Simulation summary

| crystal | symmetry | system | method | remark | result | experimental value |
|---|---|---|---|---|---|---|
| Bi2MnFeO6 | R3 | +2% biaxial strain in the (0001) plane | MACE-MPA-0 (machine-learned potential) | - | volume 13.0 Å3/atom | - |
| sodium metaborate (NaBO₂) | P2₁/c | - | PBEsol | - | calculated direct band gap 4.248 eV | - |
| CuScSe₂ | I4₁/amd | - | WC | doubtful: it includes the strain energy of another functional's geometry | formation enthalpy -1.01 eV per atom | - |
| YCoO3 | R3c | - | PBE | - | volume 10.4 Å3/atom | - |
| HfTiTa2Si8 | Pm | - | PET-OMAD-S (machine-learned potential) | - | lowest zone-centre optic mode frequency (negative when imaginary) 100.0 cm^-1 | - |
| HfTiSi4 | P2/c | - | r2SCAN | doubtful: it includes the strain energy of another functional's geometry | formation enthalpy -0.47 eV per atom | - |
| CaPbTi₂O₆ | Pmm2 | ε_[010] = -1.5%, uniaxial | PBEsol | - | volume 12.7 Å3/atom | - |
| Pb2FeNbO6 | P4/mmm | +2% uniaxial strain along [001] | SevenNet-0 (machine-learned potential) | not the ground state | volume 13.5 Å3/atom | - |
| CdSiPCl | P3m1 | - | r2SCAN+rVV10 | doubtful | mean density of states in a window of roughly ±0.2 eV centred on EF 0.172 states/eV per atom | - |
| Co₃AlC | Pm3̄m | at the lattice parameters of Co₃SnC | r2SCAN | - | mean density of states in a window of roughly ±0.2 eV centred on EF 0.348 states/eV per atom; spin polarization around the Fermi energy 1.84 %; max. atomic spin moment ms 1.153 μ_B | - |
| K2TaNbO6 | P4/mmm | - | rSCAN | doubtful | hole effective mass mh* harmonically averaged over directions 1.463 m₀ | - |
| InGaScAlO₆ | R3 | - | PBE | - | me* 0.34 m₀ | - |
| Ca₆P₃Br₂Cl | P31m | - | LAK | - | me* 0.82 m₀ | - |
| cubic perovskite lead metastannate | - | 2.5 GPa | LDA | - | volume 13.0 Å3/atom | PbSnO3 (Fd-3m) at ambient pressure: volume = 15.39 Å³/atom (diffraction) |
| magnesium zirconate (MgZrO₃) | P4mm | - | MACE-MPA-0+D3(BJ) (machine-learned potential) | - | volume 14.6 Å3/atom | - |
| stannite copper cadmium tin sulfide | - | (001) biaxial strain, ε = -2.4% | PBE+D3 | - | volume 21.0 Å3/atom | - |